First-principles data

Q: What does SevenNet-0 (machine-learned potential) give for CdMgAl2Ga2O8 [Imm2]?
A: The bulk elastic modulus is 166 GPa.

Q: What does SevenNet-l3i5+D3(BJ) (machine-learned potential) give for BaSrSn₂O₄ [P2₁]?
A: The Hill shear modulus is 21.35 GPa, the E_Hill is 55.18 GPa, the highest phonon frequency at q = 0 for the cell used in the calculation is 467.8 1/cm, the enthalpy of mixing ΔH_mix from the P21/c end members BaSnO₂ and SrSnO₂ is 12.98 meV per atom, the isotropic Poisson ratio (VRH) is 0.292 and the polycrystalline longitudinal sound velocity is 3.524 km s⁻¹.

Task: estimate the MS2 result for neutral copper on the aluminum site (Cu_Al) in copper aluminum telluride (CuAlTe₂) [R3̄m] (28-atom cell).
Answer: N(E) within ~0.4 eV of EF 0.433 states/eV per atom

Task: estimate the SevenNet-0 (machine-learned potential) result for mercury at the indium position (Hg_In) in InGaAsSb [R3m] (1 in 7).
Answer: substitution energy E_sub 0.6 eV

Q: What does r2SCAN meta-GGA give for oxygen at the nitrogen position (O_N) in TaNbCN [Pmm2] (12.5% O)?
A: The N(E) within ~0.4 eV of EF is 0.471 states/eV per atom.

Task: estimate the PBE+D3(BJ) result for arsenic at the sulfur position (As_S) in NbSeSBr₂ [C2/m] (1 in 6).
Answer: total spin moment ms of the cell 0.999 μB and largest local spin magnetic moment μ_spin 0.316 μB

Task: estimate the DFT-LDA result for a sheet of MoTe2 [P21/m] (2 layers).
Answer: work function 4.7 eV
Measurements on MoTe2 (1T' (monoclinic), P21/m) find a work function of 4.5 eV (film, UPS).

Task: estimate the DFT (PBE) result for the (100) surface of ZrNiGe2 [Pmn21] (7.9 Å film).
Answer: work function 4.1 eV

Q: What does PBE+D3(BJ) give for a freestanding sheet of 1T-SnSSe (1 layer) (remark: doubtful)?
A: The electron affinity χ is 5.4 eV.

Task: estimate the DFT (PBEsol) result for a freestanding sheet of Ge₃H (with F for the outermost H).
Answer: ionization potential 7.0 eV

Task: estimate the DFT (PBEsol) result for As substituting for Ge (next to 2 Ge and 2 Sn) in SnGe5 [Imm2] (under +1.6% of biaxial strain in the (100) plane ({110} on the underlying cubic axes), 10% As).
Answer: N(E) within ~0.4 eV of EF 0.247 states/eV per atom

Q: What does HSE06@PBE give for ordered Ge₁.₅Si₁.₅N₄ [R3]?
A: The calculated widest gap in the density of states around EF is 4.189 eV and the calculated HOMO-LUMO energy gap ΔEHL is 4.189 eV.